{"compound": "TeSeO4", "space_group": "Ima2", "method": "r²SCAN+rVV10", "volume per atom [Å³ per atom]": 15.2, "experiment": "TeSeO4 (P1): volume = 15.14 Å³/atom (diffraction)"}
{"compound": "W7Mo4Tc2Pb", "space_group": "P4/nmm", "method": "r²SCAN+rVV10", "D_calc [g cm⁻³]": 15.01, "formation energy ΔEcp relative to the most competing phases [meV per atom]": 37, "atomization energy per atom [eV/atom]": 7.05, "DOS at EF [per eV per atom]": 0.55}
{"compound": "CaCd3Sb4O14", "space_group": "R-3m, #166", "method": "HSE06", "calculated smallest direct band-gap energy Eg,dir [eV]": 2.56, "bandgap calculated with spin–orbit coupling (SOC) [eV]": 2.30}
{"compound": "perovskite SrHfS3", "space_group": "Pnma", "system": "Na on Sr's site", "method": "the study of a defect (r²SCAN, against HSE06's band edges)", "E_form (mid-gap Fermi level, growth conditions favoring the defect) [eV]": 0.64}
{"compound": "IrZn2Al4", "space_group": "Cmcm, #63", "method": "r2SCAN", "net magnetic moment μ [Bohr magnetons per atom]": 0.00}
{"compound": "CsGaTeS", "space_group": "C2/c, #15", "method": "the study of doping limits (r²SCAN, against HSE06's band edges)", "depth of the n-type pinning level below the bottom of the conduction band [eV]": 0.60}
{"compound": "CaThN2", "space_group": "R-3m", "method": "r2SCAN", "net magnetic moment μ [Bohr magnetons per atom]": 0.00}
{"compound": "Hg3(BF4)2ClF3", "space_group": "R-3, #148", "method": "HSE06+D3", "net magnetic moment μ [Bohr magnetons per atom]": 0.00}
{"compound": "Ti2Nb3O7(PO4)3", "space_group": "P2/c", "method": "HSE06", "calculated band gap [eV]": 3.90}
{"compound": "chalcopyrite beryllium silicon nitride", "method": "GW (G0W0 from r²SCAN)", "calculated band gap [eV]": 5.73}
{"compound": "Sc6VTe7I7", "space_group": "R32", "method": "r²SCAN+D4", "sliding energy barrier [meV/Å²]": 0.21, "interlayer slip barrier (harder-to-shear interface if there are two) [meV/Å²]": 0.26}
{"compound": "Zn8GaGe7N16", "space_group": "P1", "system": "neutral N vacancy", "method": "r2SCAN", "total magnetic moment difference (cell with one vacancy minus perfect cell) [μ_B]": 0.00}
{"compound": "ScUS3", "space_group": "Cmcm, #63", "method": "r2SCAN", "shear modulus [GPa]": 47, "Young's modulus [GPa]": 119}
{"compound": "corundum-type cobalt(III) oxide", "system": "(01-12) facet, no spin", "method": "r²SCAN+U", "E_surf [J m⁻²]": 1.86}
{"compound": "La2RuVO6", "space_group": "P21/c, #14", "method": "r2SCAN", "bulk modulus [GPa]": 193}
{"compound": "HgGeF6", "space_group": "R-3, #148", "method": "an optimally tuned hybrid with spin-orbit coupling", "calculated band gap [eV]": 7.38}